We ran rVV10 on Bi3AsSe3Te3 (#160) and found that its calculated VBM–CBM gap is 0.16 eV.
We ran HSE06 on TaCu2In (Fm-3m) (+3% biaxial strain in the (110) plane) and found that its calculated VBM–CBM gap is 0.00 eV.
When SrCuO6I (#149) (uniaxially strained by -0.75% along [1-100]) is calculated with HSE06 (remark: doubtful: two programs disagree under PBEsol), the calculated VBM–CBM gap is 2.71 eV.
When Lu2PtAg (#123) is calculated with HSE06, the calculated VBM–CBM gap is 0.00 eV.
We ran HSE06 on Al2CN2O2 (#194) and found that its calculated VBM–CBM gap is 4.24 eV.
When magnesium orthostannate (#55) is calculated with PBEsol+D3, the calculated VBM–CBM gap is 2.98 eV.
When SrRuSi3 (#107) is calculated with HSE06, the calculated VBM–CBM gap is 0.00 eV.
We ran PBEsol on AlGaNAs (#26) and found that its calculated VBM–CBM gap is 0.00 eV.
When W2SO5 (#99) is calculated with r2SCAN+rVV10 (remark: doubtful: it relaxed to a cell whose proportions differ from the given one's by over 8%), the calculated VBM–CBM gap is 0.79 eV.
We ran HSE06+D3 on NaH2N (P-421m) (-1% biaxial strain in the (001) plane) and found that its calculated VBM–CBM gap is 4.08 eV.
When Ba2Rh (P63mc) is calculated with optB88-vdW, the calculated VBM–CBM gap is 0.00 eV.
We ran r2SCAN+rVV10 on La5Ag (#123) (+3% equibiaxial strain in (110), other strain components zero) and found that its calculated VBM–CBM gap is 0.00 eV.
We ran HSE06 on ZrPt5Sb (#123) and found that its calculated VBM–CBM gap is 0.00 eV.
We ran HSE06 on CdTi2C (#160) and found that its calculated VBM–CBM gap is 0.00 eV.
When In2Al2N3As (#35) (under an applied pressure of 4.5 GPa) is calculated with SG4, the calculated VBM–CBM gap is 0.00 eV.
We ran PBEsol on ordered Ba0.5Sr0.5La2ZnO5 (#97) and found that its calculated VBM–CBM gap is 3.10 eV.
When ordered In0.5Al0.5P (#59) is calculated with LDA, the calculated VBM–CBM gap is 0.00 eV. Experiment gives In0.5Al0.5P (alloy, F-43m) a smallest direct gap of 2.69 eV (film, 5 K).
We ran HSE06 on MoRuIrO6 (#156) (+0.5% equibiaxial strain in (0001)) and found that its calculated VBM–CBM gap is 0.00 eV.
We ran LDA on elemental silicon (#12) (under an applied pressure of 2 GPa) (remark: doubtful: the gap is so narrow that the bands may be crossed or inverted) and found that its calculated VBM–CBM gap is 0.13 eV. Experimentally, Si (α) at ambient pressure has a band gap of 1.1 eV.
We ran r2SCAN+rVV10 on RbMgScCl6 (P312) and found that its calculated VBM–CBM gap is 4.60 eV.
We ran HSE06 on VTiCN (#10) and found that its calculated VBM–CBM gap is 0.00 eV.
We ran M06-SX on beta-tellurium(VI) oxide and found that its calculated VBM–CBM gap is 3.40 eV. Experimentally, TeO3 (R-3c) has a band gap of 3.25 eV (VF3-type rhombohedral (phase I, beta-TeO3), powder).
When TaNi3 (Pm-3m) is calculated with OFR2, the calculated VBM–CBM gap is 0.00 eV.
When HfV2WN4 (#25) (using the HfNb2WN4 cell parameters) is calculated with HSE06, the calculated VBM–CBM gap is 0.00 eV.
We ran HSE06 on Sc2YAl3N6 (#156) and found that its calculated VBM–CBM gap is 1.28 eV.
When niobium(IV) fluoride (#139) (uniaxially strained by -1% along [100]) is calculated with r2SCAN+rVV10, the calculated VBM–CBM gap is 0.00 eV.
We ran PBEsol on Ba2SnPb3O6 (#1) and found that its calculated VBM–CBM gap is 1.56 eV.
We ran HSE06 on Ba2Sr3Pd (#71) and found that its calculated VBM–CBM gap is 0.00 eV.
We ran HSE06 on wurtzite magnesium telluride (#186) (strained +4.5% in shear between [11-20] and [0001]) and found that its calculated VBM–CBM gap is 3.20 eV. In the lab, unstrained MgTe (β, wurtzite, P63mc) shows a band gap of 3.49 eV (direct).
We ran r2SCAN on ordered Mg0.5Zn0.5Se0.25S0.75 (#5) and found that its calculated VBM–CBM gap is 3.12 eV.
When ordered In0.2Al0.8P0.2As0.8 (#160) (+3% equibiaxial strain in (0001)) is calculated with HSE06, the calculated VBM–CBM gap is 1.72 eV.
We ran LDA on CaGa2Sb2O7 (#155) and found that its calculated VBM–CBM gap is 2.95 eV.